Computed values

Zn₂MnPd₂O₈ (No. 12); r²SCAN; n(Zn 3d) per atom summed over filled states 9.9; DOS-weighted average of E − E_VBM over occupied Zn 3d states -4.93 eV; n(Mn 3d) per atom summed over filled states 4.8; DOS-weighted average of E − E_VBM over occupied Mn 3d states -3.74 eV; n(Pd 4d) per atom summed over filled states 7.8; DOS-weighted average of E − E_VBM over occupied Pd 4d states -4.00 eV
CePaCo₂P₂ (No. 164); r²SCAN; calculated bandgap 0.00 eV
Ba₂PtCuAl₄ (No. 38); r²SCAN; n(Al 3p) per atom summed over filled states 2.6; DOS-weighted average of E − EF over occupied Al 3p states -2.73 eV
CaEu₂Cu₂O₆ (No. 15); r²SCAN; magnetic moment at the Eu site 6.11 μB; magnetic moment at the Cu site 0.51 μB
Ba2AgSn (Fm-3m); r²SCAN; Ba 5d PDOS at EF (states/eV/Ba atom) 0.53; Ag 4d PDOS at EF (states/eV/Ag atom) 0.047; Sn 5s PDOS at EF (states/eV/Sn atom) 0.017; Sn 5p PDOS at EF (states/eV/Sn atom) 2.03
Ba₂PtGe (No. 38); r²SCAN; reflectivity for light of wavelength 450 nm 38 %; reflectivity for light of wavelength 550 nm 40 %; reflectivity for light of wavelength 633 nm 34 %; reflectivity for light of wavelength 650 nm 35 %
Bi₂Se₂S (No. 62); r2SCAN+rVV10; average electron effective mass 0.45 m0
KGa₃Br₈ (No. 12); r2SCAN+rVV10; mh* (∥ b) 2.7 m0; hole effective mass at 13° from [101] 3.1 m0; hole effective mass at 14° from [101̄] 13 m0
Sc₄AuGeC (No. 63); r²SCAN; closest Sc–C contact distance 2.22 Å; closest Sc–Au contact distance 2.67 Å; closest Sc–Ge contact distance 2.76 Å
WC-type NbN (P-6m2); r²SCAN; average Bader charge of Nb 1.59 e; average Bader charge of N -1.59 e
La₅Ni₂Ag (No. 140); r²SCAN; saturation magnetization 0.077 T; spin polarization P at the Fermi energy -3 %
Mo₃NiPtN (No. 198); r²SCAN; interband imaginary permittivity ε″ at 0.5 eV 126; interband imaginary permittivity ε″ at 0.75 eV 72; interband imaginary permittivity ε″ at 1 eV 58; interband imaginary permittivity ε″ at 1.25 eV 50; interband imaginary permittivity ε″ at 1.5 eV 51; interband imaginary permittivity ε″ at 2 eV 40
Sr2IrPt3Ge4 (P-4m2); r²SCAN; ρλ along the worst axis 130 ×10⁻¹⁶ Ω m²
Pt₅Sb₂ (No. 15); r²SCAN; ρλ along the worst axis 24.0 ×10⁻¹⁶ Ω m²
Pd5Cu3 (Fmmm); r²SCAN; lightness in the CIE L*a*b* color space 84; CIE 1976 a* coordinate 0.00; b* 5; C*ab 5
Ba₃Pd₂Ga₃ (No. 63); r²SCAN; plasma frequency 2.84 eV; root mean square (RMS) electron velocity on the Fermi surface 3.56 ×10⁵ m/s; ρλ 23.1 ×10⁻¹⁶ Ω m²; minimum plasma energy ħω_p 2.00 eV; plasma frequency along the direction where it is highest 3.93 eV; ρ × λ (best axis) 12.5 ×10⁻¹⁶ Ω m²
LiAgF₄ (No. 15); r²SCAN; electron effective mass me* at 21° to [101] 2.0 m0; me*[010] 7.7 m0; electron effective mass me* at 23° to [101̄] 15 m0
defect stannite ZnGa₂Se₄; r²SCAN; bulk elastic modulus 46 GPa; vs measured: bulk modulus = 47 GPa (defect stannite, powder, 300 K, high-pressure X-ray diffraction)
Nb₅RhIr₄ (No. 123); r²SCAN; ρλ along the worst axis 8.60 ×10⁻¹⁶ Ω m²
C₈H₁₂Cl₄N₄S₂Zn (No. 2); r2SCAN+rVV10; closest N–H contact distance 1.02 Å; closest C–H contact distance 1.09 Å; closest C–N contact distance 1.32 Å; shortest C–C bond length 1.35 Å; closest C–S contact distance 1.72 Å; closest H–Cl contact distance 2.17 Å
Rb₂PuCl₅ (No. 62); r2SCAN+rVV10; average electron effective mass 8.40 m0
Ca₂LaIr₉ (No. 166); r²SCAN; average Bader charge of Ca 1.39 e; average Bader charge of La 1.66 e; average Bader charge of Ir -0.49 e
Co(H₂PO₄)₂·2H₂O (No. 14); r2SCAN+U+rVV10; Nv at 300 K 1.4e+21 per cm³; energy separation to the next valence band of the same spin 0.03 eV
Pd₈AgSb₂ (No. 71); r²SCAN; volume 16.6 Å³/atom